Simulation summary

hexagonal Ni3Sb (No. 194) / PBEsol / ΔH_f: -0.2 eV atom⁻¹ [expt.: Ni3Sb (δ, Pmmn): formation enthalpy -75.3 kJ/mol]
ScZnInO4 (R3m), +1% biaxial strain in the (0001) plane / PBEsol / lattice parameter a: 3.435 Å / unit cell dimension c: 26.20 Å / ρ: 5.383 g/cc / mean nearest-neighbour distance: 2.037 Å / shortest bond length from Zn to its first coordination sphere: 1.970 Å / d_max from Zn to its first coordination shell: 2.047 Å
hexagonal tricopper germanide (No. 187), (0001) in-plane biaxial strain of +1.5% / PET-OMat-S (machine-learned potential) / atomic volume: 14 Å³ per atom
HfTiIr2Si4 (Pm), -3% uniaxial strain along [010] / rVV10 / atomic volume: 15 Å³ per atom
tetragonal SrBaF4 (No. 123) / PBEsol (remark: doubtful) / harmonic average of the effective mass of holes over crystal directions: 2.839 m0
Ge2SSe (R3m) / LDA / ΔH_f: -0.3 eV atom⁻¹
chalcopyrite magnesium silicon nitride, -3.6% biaxial strain parallel to (001), zero out-of-plane strain / PBEsol / calculated direct gap E_g,dir: 3.605 eV [expt.: MgSiN2 (Pna21): smallest direct gap 6.35 eV (film, optical transmittance)]
rhombohedral MgInAlO4 (No. 160), (0001) in-plane biaxial strain of -0.8% / PBEsol / lattice parameter a: 3.259 Å / unit cell dimension c: 25.35 Å / ρ: 4.917 g/cc / mean nearest-neighbour distance: 1.942 Å / shortest bond length from Al to its first coordination sphere: 1.866 Å / d_max from Al to its first coordination shell: 1.882 Å
smithsonite (zinc(II) carbonate) (No. 167), -2.4% [0001] uniaxial strain / PET-MAD-S 1.6 (machine-learned potential) / lowest optical-branch frequency at the BZ center (negative for an imaginary mode): 144.0 cm⁻¹
hexagonal SnSiC2 (No. 186) / r2SCAN / harmonic average of the effective mass of holes over crystal directions: 0.481 m0 / Hill shear modulus: 122.8 GPa / Young's modulus (Voigt–Reuss–Hill average): 298.3 GPa / c11: 348.7 GPa / c12: 95.17 GPa
LiCd (Pm-3m) / PBE+D3(BJ) (remark: doubtful: it includes the strain energy of another functional's geometry) / ΔH_f: -0.3 eV atom⁻¹
KLaZr2O6 (I-42m) / revTPSS / harmonic average of the effective mass of holes over crystal directions: 1.314 m0
rhombohedral MnFe3 (No. 166), (11-20) in-plane biaxial strain of +0.5% / PBEsol / net magnetic moment μ: 1.8 μ_B/atom
hexagonal NiFe (No. 187) / PBEsol / lattice parameter a: 2.472 Å / unit cell dimension c: 4.060 Å / ρ: 8.853 g/cc / mean nearest-neighbour distance: 2.472 Å / shortest bond length from Fe to its first coordination sphere: 2.472 Å / d_max from Fe to its first coordination shell: 2.481 Å [expt.: NiFe (tetrataenite, P4/mmm): density 8.275 g/cm³ (calculated from cell)]
In4Sn3Pb (I-42m) / RPBE / electronic DOS in a window of about ±0.2 eV centered on the Fermi energy: 0.581 states/eV per atom
trigonal Ge7Si (No. 156) / PBEsol / lattice parameter a: 3.979 Å / unit cell dimension c: 13.06 Å / ρ: 4.975 g/cc / mean nearest-neighbour distance: 2.429 Å
orthorhombic MoCrO6 (No. 38), (001) in-plane biaxial strain of +3.6% / PBEsol / harmonic average of the effective mass of holes over crystal directions: 1.571 m0 / ΔE vs. the undeformed cell: 19.56 meV atom⁻¹ / average in-plane stress (σ_xx + σ_yy)/2 (tensile > 0): 6.586 GPa
gamma-copper monobromide (No. 216), +0.8% [110] uniaxial strain / PET-MAD-S 1.6 (machine-learned potential) / lowest optical-branch frequency at the BZ center (negative for an imaginary mode): 134.3 cm⁻¹
B2 IrAl (No. 221), under 1.5 GPa / LDA (remark: doubtful) / electronic DOS in a window of about ±0.2 eV centered on the Fermi energy: 0.275 states/eV per atom
InGa5Se4S2 (Cm), +1.2% biaxial strain in the (100) plane / PBE+D3(BJ) / lattice parameter a: 16.00 Å / b-axis length: 3.811 Å / unit cell dimension c: 11.96 Å / ρ: 4.736 g/cc / mean nearest-neighbour distance: 2.435 Å / shortest bond length from In to its first coordination sphere: 2.520 Å
alpha-SnO (P4/nmm) / rev-vdW-DF2 / c33: 33.10 GPa / c44: 27.44 GPa / Poisson's ratio (Hill): 0.244
CoPt (P63/mmc), no spin / LDA (remark: doubtful: it includes the strain energy of another functional's geometry) / energy difference ΔE relative to the calculation started from ferromagnetic (FM) order: 271.4 meV per Co atom
monoclinic Sn4SSeTe2 (No. 6) / rSCAN (remark: doubtful: it includes the strain energy of another functional's geometry) / ΔH_f: -0.3 eV atom⁻¹
CoNiSi (F-43m), on the lattice of PtNiSi / LDA / electronic DOS in a window of about ±0.2 eV centered on the Fermi energy: 1.798 states/eV per atom / mean Fermi speed: 1.759 10⁵ m/s / electron spin polarization in an energy window around E_F: -67.15 % / largest atomic spin magnetic moment: 1.268 μ_B